LuGaSn2 [P4/nmm] was studied in r²SCAN, where its lattice constant a equals 4.388 Å, its lattice constant c equals 9.481 Å, its density equals 8.770 g/cm³ and its mean distance to the nearest neighbour equals 3.026 Å.
the tantalum chromium aluminum carbide Ta2Cr2AlC3 [P63/mmc] was studied in GGA-PBEsol, where its lattice constant a equals 3.024 Å, its lattice constant c equals 22.68 Å, its density equals 9.777 g/cm³, its mean distance to the nearest neighbour equals 2.147 Å, its shortest distance from C to its first shell of neighbours equals 1.963 Å and its longest distance from C to its first shell of neighbours equals 2.210 Å.
the vanadium hafnium tantalum sulfide VHfTaS6 [R3] was studied in r²SCAN+D3(BJ), where its lattice constant a equals 5.995 Å, its lattice constant c equals 17.40 Å, its density equals 5.545 g/cm³ and its mean distance to the nearest neighbour equals 2.445 Å.
SrGe2I6 [C2/m] (-1% biaxial strain parallel to (001)) was studied in r²SCAN+rVV10, where its lattice constant a equals 18.43 Å, its lattice constant b equals 4.336 Å, its lattice constant c equals 8.935 Å, its density equals 4.719 g/cm³, its mean distance to the nearest neighbour equals 3.026 Å and its shortest distance from I to its first shell of neighbours equals 2.960 Å.
Within r²SCAN, intermetallic W2Rh2CoAl5 [P-1] (ordered, space group C2/m) is found to have a lattice constant a of 4.219 Å, a lattice constant b of 5.252 Å, a lattice constant c of 6.860 Å, a density of 9.218 g/cm³ and a mean distance to the nearest neighbour of 2.516 Å.
Sr2GaSiN [P21/m] was studied in r²SCAN, where its lattice constant a equals 6.911 Å, its lattice constant b equals 4.034 Å, its lattice constant c equals 8.766 Å, its density equals 4.115 g/cm³, its mean distance to the nearest neighbour equals 2.284 Å and its β of the conventional cell equals 108.6 °.
Cu2ZnGeTe4 [I-42m] was studied in r²SCAN, where its lattice constant a equals 6.027 Å, its lattice constant c equals 11.98 Å, its density equals 5.919 g/cm³ and its mean distance to the nearest neighbour equals 2.580 Å. As measured, Cu2ZnGeTe4 (I-42m) has a = 5.999 Å (reported as stannite, Cu/Zn disorder likely, X-ray diffraction) and a density of 6.067 g/cm³ (stannite, 300 K, X-ray).
Within r²SCAN, intermetallic Ir5Al6 [Immm] is found to have a lattice constant a of 4.232 Å, a lattice constant b of 5.846 Å, a lattice constant c of 12.69 Å, a density of 11.88 g/cm³ and a mean distance to the nearest neighbour of 2.554 Å.
the cesium scandium zinc fluoride CsScZnF6 [P312] was studied in GGA-PBEsol, where its lattice constant a equals 5.488 Å, its lattice constant c equals 6.359 Å, its density equals 3.576 g/cm³ and its mean distance to the nearest neighbour equals 2.131 Å.
the bismuth telluride Bi8Te3 [R-3m] (-1.5% biaxial strain parallel to (0001)) was studied in r²SCAN, where its lattice constant a equals 4.432 Å, its lattice constant c equals 69.64 Å, its density equals 8.639 g/cm³, its mean distance to the nearest neighbour equals 3.077 Å, its shortest distance from Bi to its first shell of neighbours equals 3.043 Å and its longest distance from Bi to its first shell of neighbours equals 3.268 Å.
CrMo2SiN2 [P4mm] was studied in r²SCAN, where its lattice constant a equals 2.871 Å, its lattice constant c equals 7.951 Å, its density equals 7.600 g/cm³ and its mean distance to the nearest neighbour equals 2.137 Å.
intermetallic HfTi2Zn2Al2 [C2/m] was studied in r²SCAN, where its lattice constant a equals 8.366 Å, its lattice constant b equals 5.838 Å, its lattice constant c equals 9.559 Å, its density equals 6.691 g/cm³, its mean distance to the nearest neighbour equals 2.661 Å and its β of the conventional cell equals 102.6 °.
Within GGA-PBEsol, Zr6C [P-31m] is found to have a lattice constant a of 5.641 Å, a lattice constant c of 5.192 Å, a density of 6.493 g/cm³ and a mean distance to the nearest neighbour of 2.256 Å.
intermetallic MnFe2PtNi2 [P4mm] (+1% biaxial strain parallel to (001)) was studied in GGA-PBEsol (remark: doubtful), where its lattice constant a equals 2.643 Å, its lattice constant c equals 10.35 Å, its density equals 11.01 g/cm³, its mean distance to the nearest neighbour equals 2.509 Å, its shortest distance from Pt to its first shell of neighbours equals 2.643 Å and its longest distance from Pt to its first shell of neighbours equals 2.686 Å.
Ga6AlN2As5 [Cm] (-3.6% uniaxial strain along [010]) was studied in HSE, where its lattice constant a equals 12.45 Å, its lattice constant b equals 3.662 Å, its lattice constant c equals 11.42 Å, its density equals 5.432 g/cm³, its mean distance to the nearest neighbour equals 2.213 Å and its shortest distance from Ga to its first shell of neighbours equals 2.016 Å.
Within r²SCAN+D3(BJ), C14H8N2 [P21] (at 1.5 GPa) is found to have a lattice constant a of 3.579 Å, a mean distance to the nearest neighbour of 1.145 Å, a shortest distance from H to its first shell of neighbours of 1.076 Å and a longest distance from H to its first shell of neighbours of 1.081 Å. In experiments on C14H8N2 (P21), a = 3.78, b = 11.368, c = 12.089 Å (single crystal, 173 K, single-crystal diffraction, on the paper's own axes).
Within GGA-PBEsol, the hafnium rhodium carbide Hf2Rh6C [Fm-3m] is found to have a lattice constant a of 7.921 Å, a density of 13.18 g/cm³ and a mean distance to the nearest neighbour of 2.189 Å.
Within r²SCAN, the cobalt nickel vanadium antimonide CoNiV2Sb4 [P-3m1] is found to have a lattice constant a of 3.752 Å, a lattice constant c of 11.94 Å, a density of 8.061 g/cm³ and a mean distance to the nearest neighbour of 2.586 Å.
Within HSE, the calcium tin telluride CaSn2Te3 [P-3m1] (+1% biaxial strain parallel to (0001)) is found to have a lattice constant a of 4.558 Å, a lattice constant c of 11.00 Å, a density of 5.541 g/cm³, a mean distance to the nearest neighbour of 3.202 Å, a shortest distance from Sn to its first shell of neighbours of 3.193 Å and a longest distance from Sn to its first shell of neighbours of 3.218 Å.
Si2Te3 [P-31m] was studied in r²SCAN+rVV10, where its lattice constant a equals 6.795 Å, its density equals 5.146 g/cm³ and its mean distance to the nearest neighbour equals 2.536 Å. When Si2Te3 (P-31c) is measured, the density is 4.39 g/cm³.
Pd5AuSn3 [P63/mcm] was studied in r²SCAN, where its lattice constant a equals 7.959 Å, its lattice constant c equals 5.628 Å, its density equals 11.67 g/cm³, its mean distance to the nearest neighbour equals 2.692 Å, its shortest distance from Pd to its first shell of neighbours equals 2.635 Å and its longest distance from Pd to its first shell of neighbours equals 3.122 Å.
Within r²SCAN, CaBiSe2Br [C2/m] is found to have a lattice constant a of 13.94 Å, a lattice constant b of 4.177 Å, a lattice constant c of 10.56 Å, a density of 5.261 g/cm³, a mean distance to the nearest neighbour of 2.810 Å and a β of the conventional cell of 91.93 °.
TaGeNi12Ga2 [I4/mmm] (-1.5% biaxial strain parallel to (001)) was studied in r²SCAN, where its lattice constant a equals 4.991 Å, its lattice constant c equals 14.36 Å, its density equals 10.19 g/cm³, its mean distance to the nearest neighbour equals 2.479 Å, its shortest distance from Ga to its first shell of neighbours equals 2.479 Å and its longest distance from Ga to its first shell of neighbours equals 2.545 Å.
Within rVV10, the titanium chromium sulfide TiCr2S6 [C2/m] (+0.75% axial strain in the [010] direction) is found to have a lattice constant a of 12.40 Å, a lattice constant b of 3.423 Å, a lattice constant c of 8.058 Å, a density of 3.471 g/cm³, a mean distance to the nearest neighbour of 2.373 Å and a shortest distance from S to its first shell of neighbours of 2.359 Å.
Within r²SCAN, the titanium molybdenum silicide Ti3MoSi4 [Pmmm] (+1.5% biaxial strain parallel to (001)) is found to have a lattice constant a of 3.575 Å, a lattice constant b of 4.416 Å, a lattice constant c of 7.408 Å, a density of 4.996 g/cm³, a mean distance to the nearest neighbour of 2.569 Å and a shortest distance from Ti to its first shell of neighbours of 2.564 Å.
Pb4PBiS [I4mm] (at 1 GPa) was studied in r²SCAN, where its lattice constant a equals 4.820 Å, its lattice constant c equals 18.61 Å, its density equals 8.459 g/cm³, its mean distance to the nearest neighbour equals 2.885 Å and its mean distance from the Pb site to its 2 nearest neighbours equals 2.983 Å.
Within GGA-PBEsol, intermetallic GdSn3 [P4/mmm] (-0.5% axial strain in the [110] direction) is found to have a lattice constant a of 4.636 Å, a lattice constant c of 4.660 Å, a density of 8.511 g/cm³, a mean distance to the nearest neighbour of 3.271 Å, a shortest distance from Gd to its first shell of neighbours of 3.271 Å and a longest distance from Gd to its first shell of neighbours of 3.287 Å.
Within GGA-PBEsol, MgY2HfO6 [R3] is found to have a lattice constant a of 5.521 Å, a lattice constant c of 14.21 Å, a density of 6.331 g/cm³ and a mean distance to the nearest neighbour of 2.086 Å.
the rubidium zinc gold telluride RbZnAuTe2 [Cmme] (+2.4% biaxial strain parallel to (010)) was studied in HSE, where its lattice constant a equals 6.754 Å, its lattice constant b equals 14.28 Å, its lattice constant c equals 7.338 Å, its density equals 5.660 g/cm³, its mean distance to the nearest neighbour equals 2.896 Å and its shortest distance from Au to its first shell of neighbours equals 2.599 Å.
Within r²SCAN, TaGeW2Si2 [Amm2] (at 10 GPa) is found to have a lattice constant a of 3.311 Å, a lattice constant b of 4.228 Å, a lattice constant c of 12.32 Å, a density of 13.05 g/cm³, a mean distance to the nearest neighbour of 2.545 Å and a shortest distance from Ge to its first shell of neighbours of 2.610 Å.
Within r²SCAN, intermetallic Ta2Ni3 [P4/nmm] is found to have a lattice constant a of 3.145 Å, a lattice constant c of 13.62 Å, a density of 13.26 g/cm³, a mean distance to the nearest neighbour of 2.578 Å, a shortest distance from Ni to its first shell of neighbours of 2.575 Å and a longest distance from Ni to its first shell of neighbours of 2.628 Å.
Within GGA-PBEsol, the barium chromium niobium oxide Ba2CrNbO6 [Fm-3m] (-0.8% axial strain in the [111] direction) (remark: not the ground state) is found to have a lattice constant a of 7.976 Å, a density of 6.748 g/cm³, a mean distance to the nearest neighbour of 2.156 Å, a shortest distance from Ba to its first shell of neighbours of 2.809 Å, a longest distance from Ba to its first shell of neighbours of 2.829 Å and a mean transverse strain of 0.198 %. Measurements on unstrained Ba2CrNbO6 (Fm-3m) find a = 8.055 Å (powder, Rietveld refinement).